{"compound": "rhombohedral GeHfO3", "space_group": "R3m", "method": "DFT-r2SCAN", "volume [Å³ per atom]": 13.9}
{"compound": "orthorhombic ordered In0.5Ga0.5P", "space_group": "Cmmm", "method": "GFN1-xTB (tight binding)", "volume [Å³ per atom]": 25.4}
{"compound": "NbCu3", "space_group": "I4/mmm", "method": "PET-OMAD-S (machine-learned potential)", "volume [Å³ per atom]": 13.0}
{"compound": "trigonal IrLiS2", "space_group": "P-3m1", "method": "DFT-r2SCAN", "volume [Å³ per atom]": 15.9}
{"compound": "Cd2Sc3InO8", "space_group": "R-3m", "system": "-3.6% biaxial strain in the (0001) plane", "method": "r2SCAN+D3(BJ)", "volume [Å³ per atom]": 12.6}
{"compound": "1T-SnSe2", "space_group": "P-3m1", "method": "rVV10", "remark": "doubtful: it relaxed to a cell whose proportions differ from the given one's by over 8%", "volume [Å³ per atom]": 27.0, "experiment": "volume = 25.74 Å³/atom (diffraction)"}
{"compound": "orthorhombic Co2N", "space_group": "Pnnm", "system": "under biaxial strain of +1.6% in the (001) plane", "method": "DFT-PBEsol", "volume [Å³ per atom]": 8.9, "experiment": "unstrained Co2N (Pnnm): volume = 9.52 Å³/atom (diffraction)"}
{"compound": "BaZnOTe", "space_group": "P63mc", "method": "r2SCAN+D3(BJ)", "volume [Å³ per atom]": 25.5}
{"compound": "tetragonal SnSi5", "space_group": "I-4m2", "system": "at 3 GPa", "method": "PET-OMAD-S (machine-learned potential)", "volume [Å³ per atom]": 21.3}
{"compound": "tetragonal MoTa5", "space_group": "P4/mmm", "method": "EAM (force field)", "volume [Å³ per atom]": 17.6}
{"compound": "tetragonal TaCs2OBrCl4", "space_group": "I4mm", "method": "DFT-r2SCAN", "volume [Å³ per atom]": 31.7}
{"compound": "TaMnCoAl", "space_group": "F-43m", "system": "at 4.5 GPa", "method": "WC", "volume [Å³ per atom]": 12.6}
{"compound": "hexagonal Sn2Al3RhLa3", "space_group": "P-62m", "method": "r2SCAN+D3(BJ)", "volume [Å³ per atom]": 24.4}
{"compound": "cubic ZnCoRuTa", "space_group": "F-43m", "method": "HISS", "volume [Å³ per atom]": 13.4}
{"compound": "hexagonal LiSrAs", "space_group": "P63/mmc", "method": "DFT-PBEsol", "volume [Å³ per atom]": 23.0, "experiment": "LiSrAs (Pnma): volume = 23.13 Å³/atom (295 K, diffraction)"}
{"compound": "rhombohedral Bi2Se3", "system": "-3% [0001] uniaxial strain", "method": "DFT (LDA)", "volume [Å³ per atom]": 26.9, "experiment": "unstrained Bi2Se3 (R-3m): volume = 28.38 Å³/atom (diffraction)"}